Simulation summary

PET-OMAD-S+D3(BJ) (machine-learned potential) predicts that rhombohedral In2PI (space group No. 160) (remark: without LO-TO splitting) has a top zone-centre optical mode of 330 cm-1.
DFT (PBEsol) predicts that cubic InN (space group No. 216) has a mass density of 6.890 g/cc, a mean nearest-neighbour (NN) spacing of 2.160 Å, a lattice constant a of 4.989 Å and a ⟨d⟩ from the In site to its 4 NNs of 2.160 Å. When it is measured, the density is 6.97 g/cm³ (cubic, X-ray) and a = 4.98 Å (3C, 298 K).
DFT (LDA) predicts that orthorhombic LaTaO4 has a lattice constant a of 3.922 Å, a lattice parameter b of 14.45 Å, a cell parameter along the c axis of 5.560 Å, a mass density of 8.094 g/cc, a mean nearest-neighbour (NN) spacing of 2.006 Å and a shortest bond length from La to its first coordination sphere of 2.346 Å. In the lab, it shows a = 3.948, b = 14.688, c = 5.679 Å (diffraction, on the paper's own axes).
DFT (PBEsol) predicts that tetragonal PdNiSi2 (space group No. 99) has a volume of 12.7 A^3/atom.
revPBE predicts that trigonal Sn2CGe (space group No. 156) has a D(E) averaged from about 0.4 eV below to about 0.4 eV above E_F of 0.183 states/eV per atom.
DFT (PBEsol) predicts that monoclinic MnCoAs4 (space group No. 10) (-1% biaxial strain in the (001) plane) has a D(E) averaged from about 0.2 eV below to about 0.2 eV above E_F of 0.390 states/eV per atom, a spin polarisation in the vicinity of the Fermi level of -56.88 %, a maximum spin magnetic moment on a single atom of 0.595 μ_B, an E_strained − E_unstrained of 3.337 meV per atom and an average in-plane stress (σ_xx + σ_yy)/2 (tensile > 0) of -3.693 GPa.
MACE-MPA-0 (machine-learned potential) predicts that InScGaAlO6 (space group R3) (+1.5% uniaxial strain along [0001]) has a volume of 11.0 A^3/atom.
WC gives hexagonal Hg2Ga (space group No. 189) a D(E) averaged from about 0.2 eV below to about 0.2 eV above E_F of 0.380 states/eV per atom.
PET-OMat-S (machine-learned potential) gives monoclinic NaNiSe2 (space group No. 15) (+2% biaxial strain in the (001) plane) (remark: doubtful: it relaxed to a cell whose proportions differ from the given one's by over 8%) a volume of 22.1 A^3/atom.
DFT (LDA) gives trigonal Pb2ZnSe3 (space group No. 164) (remark: without LO-TO splitting) a top zone-centre optical mode of 163 cm-1.
DFT (PBEsol) predicts that HfSiC2 (space group P63mc) has a volume of 13.0 A^3/atom.
PW91 gives rhombohedral NiMn (space group No. 166) a D(E) averaged from about 0.2 eV below to about 0.2 eV above E_F of 1.571 states/eV per atom and a Fermi-surface average of v_F of 2.912 10⁵ m/s.
PBE+D3(BJ) gives hexagonal InAlS3 (space group No. 194) a bulk modulus B_0 of 84 GPa.
DFT (PBEsol) gives a sheet of CdI2 an electron affinity χ of 3.85 eV.
hybrid DFT (HSE06) gives a sheet of ordered Hf0.5Zr0.5SnS4 an IP of 7.23 eV.
PET-OMat-S (machine-learned potential) predicts that Pd2GeSi (space group Pmn21) has a G_VRH of 44.81 GPa and a Young's modulus E in the Hill approximation of 121.0 GPa.
DFT (PBEsol) predicts that orthorhombic Ca2ScNbO6 (space group No. 25) has a formation energy of -3.11 eV atom⁻¹.
DFT (PBEsol) gives a sheet of ordered SnS0.75Se0.25 (+1.5% biaxial strain in its plane) (remark: doubtful) an electron affinity χ of 3.44 eV.
DFT (LDA) predicts that hexagonal ordered W0.5Mo0.5Se2 (space group No. 187) (+1.5% biaxial strain in the (0001) plane) has an electron band mass of 0.52 m0.
rev-vdW-DF2 predicts that tetragonal PbO (-1.5% biaxial strain in the (001) plane) has a lattice constant a of 3.972 Å, a cell parameter along the c axis of 5.159 Å, a mass density of 9.106 g/cc, a mean nearest-neighbour (NN) spacing of 2.327 Å, a shortest bond length from O to its first coordination sphere of 2.327 Å and a longest O–X distance (X = first-shell neighbor) of 2.327 Å. Measurements on unstrained PbO (red, P4/nmm) find a density of 9350 kg/m³ (298 K). Measurements on unstrained PbO (tetragonal, P4/nmm) find a = 3.976, c = 5.025 Å.
Stillinger-Weber (force field) gives rhombohedral ordered ZnS0.6Se0.4 (space group No. 160) (at 3 GPa) a volume of 20.4 A^3/atom.
MACE-MPA-0 (machine-learned potential) predicts that antiperovskite ZnCNi3 has a volume of 10.6 A^3/atom.
DFT (PBEsol) gives Li3FeN2 (space group Ibam) (at 8 GPa) a D(E) averaged from about 0.4 eV below to about 0.4 eV above E_F of 0.397 states/eV per atom, a spin polarisation in the vicinity of the Fermi level of -19.26 % and a maximum spin magnetic moment on a single atom of 0.333 μ_B.
RPBE gives CaSrSn2O6 (space group P4/mmm) (at 12 GPa) (remark: doubtful) a reciprocal of the direction-averaged inverse hole effective mass of 1.008 m0.
hybrid DFT (HSE06) predicts that a sheet of HfWTe2Se2 has a computed band gap of 0.00 eV.
DFT (PBEsol) predicts that Pb2TiSnO6 (space group I4mm) has a volume of 12.9 A^3/atom.
DFT (PBEsol) gives cubic MnFe3 (space group No. 221) (+1.5% biaxial strain in the (001) plane) (remark: doubtful) a min. optical phonon freq. at Γ (imag. as negative) of 142.9 cm-1.
DFT (PBEsol) predicts that a sheet of InS has an IP of 6.40 eV.
hybrid DFT (HSE06) gives LiSrTiH6 (space group F-43m) (-3% uniaxial strain along [111]) (remark: doubtful: the cells may be in different spin or electronic states, so their differences needn't come from the stated change) a maximum spin magnetic moment on a single atom of 0.849 μ_B.
hybrid DFT (HSE06) predicts that rhombohedral Ga6AlP2As5 (space group No. 160) (+2% uniaxial strain along [0001]) has a computed minimum direct energy gap of 1.574 eV.
WC predicts that trigonal ordered Hf1.5Ti1.5C2 (space group No. 156) (at 4 GPa) has a volume of 13.3 A^3/atom.
HSEsol predicts that a sheet of GeSb2Se4 (+1% uniaxial strain in its plane, at right angles to a shortest lattice vector) (remark: doubtful) has an IP of 5.12 eV.